Computed values

tetragonal Cd14SnTe16 (P-42m, #111); HSE; calculated band gap: 1.47 eV
rhombohedral PmAl3 (R-3m, #166); r²SCAN; density: 4.59 g/cm³; energy above competing phases: 30 meV/atom; states at Fermi level: 0.36 per eV per atom
monoclinic Cs2Cu2MgI6(103) (P2_1/m, #11); r2SCAN+rVV10; surface energy: 0.21 J/m²
CuAl3PN5 (P-421m), (111) surface; r²SCAN (remark: may be polar); surface energy: 2.50 J/m²
tetragonal Li2Sr2IF5 (P4/nmm, #129); r²SCAN; density: 4.13 g/cm³; energy above competing phases: 51 meV/atom; cohesive energy: 4.67 eV/atom
monoclinic LiAlSnSiN4 (Pc, #7), H at an interstitial site (H_i); r²SCAN (remark: may include the filling of a band); binding energy of one added H atom: -1.86 eV
fluorite-type AuIn2(331); r²SCAN; work function: 4.23 eV
orthorhombic SrTa2O6 (Pnma, #62); r²SCAN; static dielectric constant: 46.3; vs experiment: SrTa2O6 (phase not stated): static permittivity 110
tetragonal Al2GeTe (I-42d, #122); HSE; calculated least direct gap: 1.61 eV
monoclinic La48Ni15N (Cm, #8); r²SCAN; density: 6.46 g/cm³; energy above competing phases: 11 meV/atom; cohesive energy: 4.31 eV/atom; states at Fermi level: 0.97 per eV per atom
cubic Si3C5 (P-43m, #215); r2SCAN+rVV10; magnetic moment: 0.00 μB per atom
orthorhombic CsAgHfTe3 (Cmcm, #63); r2SCAN+rVV10; volume: 32.8 Å³ per atom
monoclinic SrCa3Mn8O16 (Pm, #6); r2SCAN+U; shear modulus: 75 GPa; Young's modulus: 187 GPa
Ba3Sr(O2)4 (P2/c); HSE; calculated least direct gap: 4.08 eV
Mg3Mn(BF4)8 (C2/m); r2SCAN+rVV10; volume: 11.1 Å³ per atom
tetragonal ScTiCN (P4/mmm, #123); r²SCAN; density: 4.59 g/cm³; cohesive energy: 6.76 eV/atom; states at Fermi level: 0.069 per eV per atom
tetragonal LaTaO4 (I4_1/a, #88); HSE; calculated band gap: 6.38 eV
HfNTe (R-3m); r²SCAN; density: 8.47 g/cm³; energy above competing phases: 36 meV/atom; cohesive energy: 5.81 eV/atom; states at Fermi level: 0.38 per eV per atom
ThGeO (P4/nmm); r²SCAN; volume: 20.4 Å³ per atom
monoclinic Pb2MgZn7Sn2O8 (Cm, #8); r²SCAN; formation energy: -1.30 eV per atom
monoclinic ZnBeSnGeN4(230) (Pc, #7); r²SCAN (remark: may be polar); surface energy: 1.84 J/m²
tetragonal Zn3SiAs2S2 (P-4m2, #115); G0W0@r2SCAN (with r2SCAN's spin-orbit coupling added); calculated least direct gap by G0W0 with spin-orbit coupling: 1.77 eV; calculated excess of the least direct gap over the band gap by G0W0 with spin-orbit coupling: 0.00 eV
ScZr3N4 (Pm-3m), (100) surface; GGA-PBEsol; surface energy: 1.56 J/m²
triclinic Zn4GaAl5Se12 (P1, #1); r²SCAN; formation energy: -0.90 eV per atom
Th4Ru3 (I-43d); r²SCAN; density: 11.93 g/cm³; energy above competing phases: 20 meV/atom; cohesive energy: 6.57 eV/atom; states at Fermi level: 0.23 per eV per atom
rhombohedral NdMg2SbO6 (R-3, #148); r²SCAN; binding energy of a hydrogen-like donor: 59.45 meV; orbital radius of a hydrogen-like donor: 10.2 Å; static permittivity that screens a point charge: 12.0
tetragonal RbAlTe2 (I4/mcm, #140); r2SCAN+rVV10; shear modulus: 15 GPa; Young's modulus: 36 GPa
cubic ZnFeCr4O8(110) (F-43m, #216); r²SCAN (remark: may be polar); surface energy: 1.61 J/m²
Sr2NiWO6 (I4/m); r²SCAN; volume: 12.2 Å³ per atom; vs experiment: volume 12.22 Å³/atom (diffraction)
Cs5TlTa5VF36 (P-1); r²SCAN; bulk modulus: 15 GPa
trigonal TiSi2N4 (P-3m1, #164); r²SCAN; density: 3.64 g/cm³; cohesive energy: 6.06 eV/atom
tetragonal Fe2Pt (I4/mmm, #139); r²SCAN; bulk modulus: 197 GPa